DFT results

[PET-OMat-S (machine-learned potential)] trigonal SSn6Te5 (space group P-3m1), pressurized to 1 GPa (remark: without LO-TO splitting): highest-frequency Γ mode without LO–TO splitting = 186 cm⁻¹
[PET-OMAD-S (machine-learned potential)] trigonal N4TiV2W (space group P3m1) (remark: without LO-TO splitting): highest-frequency Γ mode without LO–TO splitting = 659 cm⁻¹
[r²SCAN] monoclinic CGe3PbSi2Sn (space group Cm): mean atomic volume = 22 Å³/atom
[HSE06+BSE] tetragonal AgO4ScSr2 (space group P4/mmm), keeping the Ba2ScAgO4 lattice: lowest direct exciton binding energy = 0.805 eV
[HLE16] HfRuI6 (space group P-31m): calculated direct band gap = 1.288 eV
[SevenNet-0 (machine-learned potential)] tetragonal MoNiTi (space group I4mm): lowest zone-center optical phonon frequency (negative if imaginary) = 112.8 cm⁻¹
[r²SCAN] hexagonal AlMg2 (space group P6_3/mmc): mean atomic volume = 20 Å³/atom
[MACE-MPA-0+D3(BJ) (machine-learned potential)] monoclinic Cs2Mg2S4Sr (space group C2/m), biaxial ε∥ = -0.8%, (001) plane: mean atomic volume = 29 Å³/atom
[r²SCAN] trigonal B2Ba4BrClO6 (space group P3m1): lowest zone-center optical phonon frequency (negative if imaginary) = 51.95 cm⁻¹, average high-frequency dielectric constant = 3.012, n∞ (orientational average) = 1.736, birefringence Δn (ne − no) = -0.051
[r²SCAN] tetragonal BrCsF (space group I4/mmm): lowest zone-center optical phonon frequency (negative if imaginary) = 31.58 cm⁻¹
[GGA-PBEsol] hexagonal MoSiTi (space group P-62m): mean atomic volume = 15 Å³/atom
[GGA-PBEsol] orthorhombic BaMnOP2Ti (space group Pmmm): mean atomic volume = 17 Å³/atom
[MACE-MPA-0 (machine-learned potential)] monoclinic Ba4Bi3PZn2 (space group Cm): mean atomic volume = 36 Å³/atom
[GGA-PBEsol] orthorhombic HfMo3Nb2 (space group Amm2), keeping the TiNb2Mo3 lattice: N(E) within ~0.2 eV of EF = 0.848 states/eV per atom, Drude plasma energy ħω_p averaged over directions = 6.913 eV, (ρλ)_avg over directions = 6.798 10⁻¹⁶ Ω m²
[MACE-MPA-0 (machine-learned potential)] Cd5AuAg2 (space group Immm) (remark: doubtful: it relaxed to a cell whose proportions differ from the given one's by over 8%): speed of sound (shear waves, polycrystal) = 1.298 km s⁻¹, ΘD (elastic) = 160.9 K
[r²SCAN] orthorhombic NiGe (space group Pnma): cell parameter a = 5.289 Å, unit cell dimension b = 3.463 Å, unit cell dimension c = 5.806 Å, calculated density = 8.203 g/cm^3, average distance from each atom to its closest neighbor = 2.324 Å, minimum first-shell distance around Ni = 2.324 Å; vs experiment: a = 5.381, b = 3.428, c = 5.811 Å (diffraction, on the paper's own axes)